Calculated properties

Compound; Symmetry; System; Theory; Remark; Result; lab value
TaW5Mo2; I4/mmm; neutral W-on-Mo antisite, 32-atom cell, from the pure elements; PBEsol; -; formation energy -0.01 eV; -
orthorhombic intermetallic Ca₃Pd; Pnma; -; r2SCAN; -; average volume per atom 31.5 Å^3/atom; -
tetragonal intermetallic VFe₂Pt₃; P4/mmm; (110) facet, 7.6 Å slab; PET-OMat-S (machine-learned potential); -; specific surface energy 2.31 J/m^2; -
hexagonal potassium copper sulfide (KCuS); P6₃/mmc; Ba_K center, 1 of 8 replaced; PBEsol+D3(BJ); doubtful; "total magnetization of the cell 0.000 Bohr magnetons; maximum site-projected spin moment 0.000 Bohr magnetons"; -
scheelite-type CaMoO₄; -; -; HSE06; -; average volume per atom 13.1 Å^3/atom; volume 12.99 Å³/atom (298 K, diffraction)
CuMoO₄-III; P1̄; (001) facet, 17.4 Å slab; HSE06; "not the ground state; doubtful: two programs disagree under PBEsol"; net magnetization 0.17 Bohr magnetons per atom; -
rhombohedral In₂Ga₂PSb₃; R3̄m; -; r2SCAN+SOC; -; mean density of states in a window of roughly ±0.2 eV centred on EF 0.436 states/eV per atom; -
triclinic magnesium mercury selenide (MgHgSe₂); P1; -; HSE06; -; "unit-cell edge length a 4.064 Å; b 6.706 Å; cell length c 8.152 Å"; -
WMo3S2Se6; P-6m2; -; LDA; -; "calculated largest Eg near the Fermi energy 0.387 eV; calculated E_LUMO − E_HOMO 0.387 eV"; -
orthorhombic Ga₄TeSe₃; Pmn2₁; S_Te center, 1 of 4 replaced; HSE06+D3(BJ); -; "calculated largest Eg near the Fermi energy 1.669 eV; calculated E_LUMO − E_HOMO 1.669 eV"; -
cubic Cr; Im3̄m; (311) facet, 8.9 Å slab; r2SCAN+rVV10; -; WF 4.15 eV; Cr (Im-3m): work function 4.44 eV (photoelectric)
tetragonal rubidium lithium telluride (RbLiTe); P4/nmm; neutral Hᵢ center, 48-atom host supercell; PBEsol+SOC; doubtful: differences from other cells or methods may come from unequal k-meshes, smearings or other settings; maximum site-projected spin moment 0.207 Bohr magnetons; -